Simulation summary

At the HSE06+D3 level, Ba2SmInSe5 in Cmc21 (remark: 4f levels left out) shows a calculated E_g^dir of 1.99 eV.

Measurements on In2HgSe4 (I-4) find a band gap of 1.58 eV (experimental column of Table 2). According to G0W0 from r²SCAN, defect chalcopyrite In2HgSe4 (r2SCAN+rVV10 optimized structure) has a calculated E_g^dir of 1.64 eV.

Experimentally, MnBr2 (P-3m1) has a band gap of 4.4 eV (film, 1 layer, 1.7 K, scanning tunnelling spectroscopy). According to r²SCANh, MnBr2 in P-3m1 has a calculated E_g^dir of 4.43 eV.

In experiments on CuBaSF (P4/nmm), the band gap is 3.2 eV (P4/nmm, 298 K, bulk, undoped). At the DD-RSH-CAM with spin-orbit coupling level, CuBaSF in P4/nmm (r²SCAN-relaxed geometry) shows a calculated E_g^dir of 3.74 eV.

According to PBE, KOH in P21/c has a calculated E_g^dir of 3.70 eV.

According to r²SCAN0, VAgRb2S4 in Fddd has a calculated E_g^dir of 3.47 eV.

At the BEEF-vdW level, CsSbSe2 in P21/c shows a calculated E_g^dir of 1.36 eV.

When ScPrO3 (Pnma) is measured, the band gap is 4.74 eV. According to B3LYP, orthorhombic ScPrO3 (r²SCAN-relaxed geometry) (remark: 4f levels left out) has a calculated E_g^dir of 6.36 eV.

According to mTASK, Cd4As2Br3 in Pa-3 (r2SCAN+rVV10 optimized structure) has a calculated E_g^dir of 2.53 eV.

Measurements on Se (P3221) find a smallest direct gap of 1.95 eV (at an unstated temperature). At the PBE0 level, t-Se shows a calculated E_g^dir of 3.36 eV.

When SnGeS3 (P21/c) is measured, the band gap is 2.23 eV. According to GLLB-SC, SnGeS3 in P21/c (r2SCAN+rVV10 optimized structure) has a calculated E_g^dir of 2.44 eV.

Measurements on Bi4GeTe7 (P-3m1) find a band gap of 0.17 eV (layered, alternating Bi2Te3 quintuple and GeBi2Te4 septuple layers, PbBi4Te7 type, single crystal, 23 K, ARPES). According to G0W0 from PBE, Bi4GeTe7 in P-3m1 (r2SCAN+rVV10 optimized structure) has a calculated E_g^dir of 0.89 eV.

At the revPBE+D3 level, NaYTe4O10 in P42/nbc shows a calculated E_g^dir of 3.15 eV.

At the PBE0 level, Hg3AsS4Br in P63mc shows a calculated E_g^dir of 3.36 eV.

According to r²SCANh, VCsO3 in Pbcm (r²SCAN-relaxed geometry) has a calculated E_g^dir of 4.40 eV.

At the revPBE level, CsSCN in Pnma (remark: it relaxed far from the starting structure) shows a calculated E_g^dir of 4.10 eV.

In the lab, Nb6K4O17 (Pna21) shows a band gap of 3.3 eV (layered photocatalyst). According to HSE06+D3, Nb6K4O17 in Pna21 has a calculated E_g^dir of 4.45 eV.

Measurements on Cu3SbSe4 (I-42m) find a band gap of 0.3 eV (polycrystal, Goldsmid-Sharp thermal gap from the measured Seebeck maximum). According to HSE06+D3, famatinite-type Cu3SbSe4 has a calculated E_g^dir of 0.31 eV.

According to r²SCAN0, Ga3Fe in P42/mnm (r²SCAN-relaxed geometry) has a calculated E_g^dir of 2.32 eV.

According to r²SCAN0, SnCu2Tl2S4 in Ibam has a calculated E_g^dir of 2.63 eV.

According to r2SCAN, magnesite (MgCO3) has a calculated E_g^dir of 6.38 eV.

In the lab, InLa4SbS9 (P41212) shows an optical gap of 2.07 eV. According to r²SCAN, corrected for spin-orbit coupling, InLa4SbS9 in P41212 has a calculated E_g^dir of 2.62 eV.

When SnS2 (P-3m1) is measured, the smallest direct gap is 2.88 eV (CdI2 type (C6), direct transition, optical absorption). According to r²SCAN, corrected for spin-orbit coupling, 1T-SnS2 has a calculated E_g^dir of 2.20 eV.

According to LC-ωPBE, Mn3O4 in I41/amd (on the r2SCAN+U structure) has a calculated E_g^dir of 8.17 eV.